Simulation summary

According to r2SCAN, TaPbSe2 (Cmcm) has an atomic volume of 24 Å³ per atom. In the lab, TaPbSe2 (P-6m2) shows a volume of 23.96 Å³/atom (diffraction).
According to PBEsol, neutral Xe in an interstitial position in Yb$_2$Sn (P6$_3$/mmc, #194) (36-site supercell) has a density of states within about 0.4 eV of the Fermi energy of 0.241 states/eV per atom.
According to HSEsol+SOC, Zr$_2$AuAg(110) surface (P4/mmm, #123) (6.5 Å thick layer) has a calculated band gap E$_g$ of 0.0 eV.
At the HSE06 level, VS (P$\bar{6}$m2, #187) shows a calculated band gap E$_g$ of 0.0 eV.
At the rVV10 level, 2H-MoSe$_2$ shows a calculated largest gap near E$_F$ of 0.786 eV and a calculated gap between the highest occupied and lowest unoccupied levels of 0.786 eV. As measured, MoSe2 (P63/mmc) has a band gap of 1.1 eV (2H, indirect).
At the HSE06+D3(BJ) level, Cl at the S position (next to 3 Ta) in TaSn$_2$S$_2$Se$_4$ (P3m1, #156) (substitution level 1/8) shows a substitution energy of -0.6 eV.
At the r2SCAN+D3(BJ) level, Pt$_2$PdGe (C2/m, #12) shows a density of states within about 0.4 eV of the Fermi energy of 0.285 states/eV per atom.
At the r2SCAN+rVV10 level, a neutral V_La center in monoclinic Al1 Ge1 La1 O5 (C2/c) (cell size N_atoms = 32) shows a total spin moment per cell of 3 μ_B and a largest local magnetic moment (spin contribution) of 0.721 μ_B.
At the r2SCAN level, a neutral Ni vacancy (site 2 of 4) in TiNi$_9$Si$_2$ (P4/mmm, #123) (48-site supercell) shows a density of states within about 0.4 eV of the Fermi energy of 0.575 states/eV per atom.
At the PET-OMAD-S (machine-learned potential) level, Ga3AlP2NAs (Pm) shows an enthalpy of formation of -0.3 eV per atom.
At the r2SCAN-L level, La$_6$CSb$_2$(111) surface (Fm$\bar{3}$m, #225) (17.3 Å thick layer) shows a work function φ of 2.8 eV.
According to PBEsol+D3(BJ), RbBaBr$_3$ (Pmmn, #59) has a Debye temperature from elastic constants of 132.7 K.